trigonal BaRuTeO6 (P312)
functional: r²SCAN
remark: the magnetic order is undecided
largest atom-resolved magnetic moment: 1.16 Bohr magnetons
μ_0M_s: 0.00 T
ferromagnetic stabilization energy relative to the lowest competing magnetic order: -1 meV per magnetic atom

monoclinic LaSbOSe2 (P2/c)
functional: r²SCAN
calculated Eg (direct): 0.80 eV
experimental value: LaSbOSe2 (P4/nmm): band gap 1.0 eV (powder, diffuse reflectance)

monoclinic NaSi2BO6 (C2)
functional: G₀W₀@r2SCAN, before the exciton
calculated QP gap Eg (G₀W₀, no e–h interaction): 8.68 eV

rhombohedral Lu2Ni14As3 (R3m)
functional: r²SCAN
formation energy from the elements: -0.33 eV/atom

Bi5Al3Br12 (R32)
functional: r2SCAN+D4
formation energy from the elements: -0.88 eV/atom

HgIBr (Pnma)
functional: r2SCAN+D4
calculated energy band gap: 2.35 eV
experimental value: HgIBr (alloy, Cmc21): band gap 2.7 eV (approximate absorption edge from UV-vis diffuse reflectance)

cubic VFe2Co (F-43m)
functional: r²SCAN
theoretical density: 7.81 g/cm^3
E_hull (compound itself excluded from the hull): 70 meV per atom
cohesive energy (E_coh): 4.78 eV/atom
density of states at the Fermi energy: 0.55 per eV per atom

La2Co7 (R-3m)
functional: r²SCAN
theoretical density: 8.25 g/cm^3
cohesive energy (E_coh): 4.49 eV/atom
density of states at the Fermi energy: 0.897 per eV per atom

TiNiGe (P63/mmc)
functional: r²SCAN
bulk modulus: 167 GPa

hexagonal HfBr3 (hafnium(III) bromide) (P63/mcm)
functional: rVV10
formation energy from the elements: -1.26 eV/atom

Ca2CoSiO6 (P21/c)
functional: r2SCAN+U
magnetic moment: 0.00 μB/atom

tetragonal Ni8Pd4Te5 (I4/m)
functional: r²SCAN
modulus of elasticity in shear: 20 GPa
E-modulus: 58 GPa